{"compound": "trigonal AgOSbTe", "space_group": "P3m1, #156", "system": "fixed AgSbOSe cell", "method": "GGA-PBEsol", "mean distance to the nearest neighbour [Å]": 2.407, "mean distance from the Te site to its first shell of neighbours [Å]": 2.692}
{"compound": "rhombohedral CNZr₃", "space_group": "R3c, #161", "method": "GGA-PBE", "formation energy [eV/atom]": -1.05}
{"compound": "rhombohedral ordered W₀.₅Mo₀.₅", "space_group": "R-3m, #166", "method": "GGA-PBE", "density of states within about 0.2 eV of the Fermi level [states/eV per atom]": 0.775, "mean Fermi velocity [10⁵ m/s]": 6.679, "energy relative to the Cmmm structure [meV/atom]": 387.1}
{"compound": "CuAu-I Ga₀.₅Al₀.₅As", "method": "LDA", "hole mass (harmonic mean over directions) [m_e]": 0.155}
{"compound": "Ba3HfSn2O9", "space_group": "P4/mmm", "method": "SCAN", "remark": "doubtful: it includes the strain energy of another functional's geometry", "formation energy [eV/atom]": -2.95}
{"compound": "triclinic CuFeRh₂F₁₂ (copper iron rhodium fluoride)", "space_group": "P-1, #2", "method": "PET-OMat-S (machine-learned potential)", "remark": "without LO-TO splitting", "highest zone-center phonon [cm-1]": 578}
{"compound": "rhombohedral ordered GaTe₀.₅Se₀.₅", "space_group": "R3m, #160", "method": "HSE06@PBE", "calculated band gap [eV]": 0.74, "observed": "GaTe0.5Se0.5 (alloy, monoclinic, C2/m): band gap 1.8 eV (nanostructure, photoluminescence)"}
{"compound": "Sr2HfTiO6", "space_group": "Fm-3m", "system": "-2% biaxial strain in the (001) plane", "method": "GGA-PBEsol", "volume [Å³/atom]": 12.4}
{"compound": "trigonal CHf₃N₂", "space_group": "P-3m1, #164", "system": "fixed Ti₃CN₂ cell", "method": "GGA-PBEsol", "calculated band gap [eV]": 0.00}
{"compound": "trigonal PdNiGe (palladium nickel germanide)", "space_group": "P3m1, #156", "system": "(0001) biaxial strain, ε = -0.8%", "method": "MACE-MPA-0 (machine-learned potential)", "energy relative to the unstrained cell [meV/atom]": 0.871, "mean in-plane stress, positive in tension [GPa]": -1.221}
{"compound": "orthorhombic GePtSiTi", "space_group": "Pmn2₁, #31", "method": "GGA-PBEsol", "calculated band gap [eV]": 0.00}
{"compound": "tetragonal ordered Hf₀.₅Zr₀.₅O₂", "space_group": "P-4m2, #115", "system": "ε_biax = +3% in the (100) plane, all other strains zero", "method": "GGA-PBEsol", "remark": "without LO-TO splitting", "highest zone-center phonon [cm-1]": 618}
{"compound": "NiFe", "space_group": "Pmmn", "system": "-2% biaxial strain in the (001) plane", "method": "LDA", "magnetic moment [μB/atom]": 1.52, "observed": "unstrained Fe0.5Ni0.5 (alloy, Fm-3m): saturation moment per atom 1.65 μB (magnetisation)"}
{"compound": "orthorhombic strontium titanate (SrTiO₃)", "space_group": "Amm2, #38", "method": "GGA-PBEsol", "volume [Å³/atom]": 11.8, "observed": "SrTiO3 (Pm-3m): volume 11.85 Å³/atom (diffraction)"}
{"compound": "monoclinic LiZn₂O₃ (lithium zinc oxide)", "space_group": "C2/c, #15", "method": "r²SCAN", "remark": "doubtful: it includes the strain energy of another functional's geometry", "formation energy [eV/atom]": -1.49}
{"compound": "Mn6AlSi", "space_group": "Pm-3", "method": "LDA", "density of states within about 0.2 eV of the Fermi level [states/eV per atom]": 1.496, "spin polarisation near the Fermi level [%]": 23.35, "largest spin moment on one atom [μB]": 0.337}